{"compound": "orthorhombic LuVHg", "space_group": "#42", "system": "-1% equibiaxial strain in (010)", "method": "GGA-PBE", "net magnetic moment μ [μ_B/atom]": 0.00}
{"compound": "In8Te2Se3S3", "space_group": "Pm", "system": "+1% biaxial strain in the (001) plane", "method": "PBE+D3(BJ)", "E(ε) − E(0) [meV/atom]": 1.046, "average in-plane normal stress (+ tensile, − compressive) [GPa]": 0.725}
{"compound": "monoclinic Zr₃NbMo₂N₆", "space_group": "#8", "system": "-0.5% equibiaxial strain in (010)", "method": "GGA-PBEsol", "calculated electronic band gap [eV]": 0.00}
{"compound": "2H-MoTe2", "space_group": "P63/mmc", "experimental value": "volume = 24.96 Å³/atom (diffraction)", "method": "r²SCAN+rVV10", "average volume per atom [Å3/atom]": 25.8}
{"compound": "rhombohedral Ni₃Sn", "space_group": "#166", "experimental value": "Ni3Sn (P63/mmc): formation enthalpy = -93.8 kJ/mol", "method": "LDA", "remark": "doubtful: it includes the strain energy of another functional's geometry", "formation energy from the elements [eV/atom]": 0.39}
{"compound": "elpasolite Cs2LiLaCl6", "space_group": "Fm-3m", "method": "RPBE", "average volume per atom [Å3/atom]": 33.5}
{"compound": "monoclinic ordered Li₂Si₀.₅Ge₀.₅O₃", "space_group": "#8", "system": "uniaxial strain ε = +2.4% along [001]", "method": "PET-OMat-S (machine-learned potential)", "E(ε) − E(0) [meV/atom]": 2.298, "uniaxial normal stress (compression negative) [GPa]": 2.938}
{"compound": "orthorhombic ordered Mg₀.₅Zn₀.₅O", "space_group": "#31", "system": "+0.8% equibiaxial strain in (001)", "experimental value": "Mg0.5Zn0.5O (alloy): band gap = 4.5 eV (film, metastable solid solution)", "method": "HSE06@PBE", "calculated electronic band gap [eV]": 3.52}
{"compound": "orthorhombic lanthanum dititanate", "space_group": "#36", "system": "-1.5% equibiaxial strain in (010)", "experimental value": "unstrained La2Ti2O7 (P21): optical gap = 4.0 eV", "method": "GGA-PBEsol", "calculated direct band gap [eV]": 2.847}
{"compound": "triclinic ordered BaHf₀.₇₅Zr₀.₂₅S₃", "space_group": "#2", "system": "uniaxial strain ε = -3% along [001]", "method": "r²SCAN", "remark": "doubtful: the result may have an error that comes from the set-up or the analysis", "CBM effective mass [mₑ]": 0.35}
{"compound": "trigonal TiMoN₂", "space_group": "#164", "system": "+1.5% equibiaxial strain in (0001)", "method": "LDA", "average volume per atom [Å3/atom]": 9.7}
{"compound": "monoclinic ordered LuTa₀.₅Nb₀.₅O₄", "space_group": "#3", "method": "SCAN", "CBM effective mass [mₑ]": 3.71}
{"compound": "orthorhombic FeCoPd₂", "space_group": "#65", "method": "rSCAN", "near-Fermi-level density of states (DOS, window half-width ≈ 0.2 eV) [states/eV per atom]": 0.694, "mean magnitude of the group velocity on the Fermi surface [10⁵ m/s]": 4.039, "degree of spin polarisation around EF [%]": -62.47, "maximum local spin moment [μ_B]": 3.272}
{"compound": "hexagonal platinum monogermanide (PtGe)", "space_group": "#186", "method": "GGA-PBE", "crystal density [g cm⁻³]": 10.30, "mean nearest-neighbour (NN) spacing [Å]": 2.436, "unit-cell parameter a [Å]": 3.690, "c lattice constant [Å]": 7.322, "min. NN distance for Pt [Å]": 2.436}
{"compound": "tetragonal NbRu₂Al", "space_group": "#123", "system": "shear strain of +6.75% between the [110] and [001] directions", "method": "LDA", "remark": "without LO-TO splitting", "ω_max(Γ) [1/cm]": 383}
{"compound": "cubic barium zirconium oxide", "system": "P = 9 GPa", "experimental value": "BaZrO3 (Pm-3m) at ambient pressure: density = 6.26 g/cm³ (pycnometry); BaZrO3 (cubic, Pm-3m) at ambient pressure: a = 4.191 Å", "method": "GGA-PBE", "unit-cell parameter a [Å]": 4.161, "crystal density [g cm⁻³]": 6.373, "mean nearest-neighbour (NN) spacing [Å]": 2.253, "smallest first-neighbour distance of barium [Å]": 2.942, "longest Ba bond length in the first coordination shell [Å]": 2.942, "relative change in volume ΔV/V0 [%]": -5.204}
{"compound": "defect chalcopyrite CdGa2Te4", "space_group": "I-4", "system": "+1.2% biaxial strain in the (001) plane", "method": "r²SCAN+D3(BJ)", "E(ε) − E(0) [meV/atom]": 1.041, "average in-plane normal stress (+ tensile, − compressive) [GPa]": 0.429}
{"compound": "Ti3Nb2C2N3", "space_group": "Imm2", "system": "-1.5% biaxial strain in the (001) plane", "method": "r²SCAN", "unit-cell parameter a [Å]": 3.025, "b [Å]": 4.276, "c lattice constant [Å]": 15.60, "crystal density [g cm⁻³]": 6.512, "mean nearest-neighbour (NN) spacing [Å]": 2.133, "smallest first-neighbour distance of carbon [Å]": 2.112}
{"compound": "orthorhombic TlBiMo₂O₆", "space_group": "#25", "system": "-3% equibiaxial strain in (100)", "method": "r²SCAN+rVV10", "unit-cell parameter a [Å]": 4.248, "b [Å]": 7.809, "c lattice constant [Å]": 3.791, "crystal density [g cm⁻³]": 9.259, "mean nearest-neighbour (NN) spacing [Å]": 2.077, "smallest first-neighbour distance of oxygen [Å]": 1.881}
{"compound": "orthorhombic ruthenium diselenide (RuSe₂)", "space_group": "#58", "method": "HSEsol", "calculated direct band gap [eV]": 1.896}
{"compound": "cubic potassium metatantalate (KTaO₃)", "space_group": "#221", "system": "initial structure: P4/mbm", "experimental value": "volume = 12.69 Å³/atom (298 K, diffraction)", "method": "r²SCAN", "average volume per atom [Å3/atom]": 12.8}
{"compound": "B2 MgSc", "space_group": "#221", "system": "uniaxial strain ε = +2% along [110]", "method": "LDA", "remark": "without LO-TO splitting", "ω_max(Γ) [1/cm]": 282}
{"compound": "tetragonal barium dioxide", "space_group": "#139", "system": "uniaxial strain ε = +1.5% along [110]", "method": "GGA-PBE", "CBM effective mass [mₑ]": 0.59}
{"compound": "trigonal Li₂W₃O₉", "space_group": "#164", "method": "GGA-PBEsol", "formation energy from the elements [eV/atom]": -2.21}